Computed values

| formula | symmetry | system | functional | result | expt. |
|---|---|---|---|---|---|
| ordered Sb<sub>2</sub>Se<sub>1.5</sub>Te<sub>1.5</sub> | - | two-dimensional (2D) nanosheet | DFT-LDA | calculated widest gap near the Fermi level 0.213 eV; calculated gap between filled and empty levels 0.213 eV | - |
| La2GaAlO6 | C2/m | - | DFT (PBEsol) | calculated widest gap near the Fermi level 3.862 eV; calculated gap between filled and empty levels 3.862 eV | - |
| Bi<sub>2</sub>Te<sub>3</sub> | - | neutral tellurium monovacancy (6-fold site) in a sheet, 35-atom simulation cell | DFT (PBE) | calculated widest gap near the Fermi level 0.543 eV; calculated gap between filled and empty levels 0.435 eV | - |
| B2NP | R3m | - | LAK | calculated widest gap near the Fermi level 0.911 eV; calculated gap between filled and empty levels 0.911 eV | - |
| BiSbSe<sub>3</sub> | - | neutral antimony monovacancy in a sheet, 35-atom simulation cell | DFT-LDA | calculated widest gap near the Fermi level 0.814 eV; calculated gap between filled and empty levels 0.000 eV | - |
| CoSbS | P2<sub>1</sub>3 | - | PBE0 | calculated widest gap near the Fermi level 2.330 eV; calculated gap between filled and empty levels 2.330 eV | CoSbS (Pbca): band gap 0.69 eV (polycrystal, Arrhenius slope of the intrinsic resistivity above 700 K) |
| KS | P-62m | - | DFT (PBEsol) | calculated widest gap near the Fermi level 1.364 eV; calculated gap between filled and empty levels 1.364 eV | - |
| CdO | Fm-3m | Cr substituting for Cd, 25% Cr | hybrid DFT (HSE06) | calculated widest gap near the Fermi level 0.762 eV; calculated gap between filled and empty levels 0.000 eV; largest spin moment on one atom 3.769 μB | undoped CdO (Fm-3m): band gap 0.84 eV (100 K, thermoreflectance) |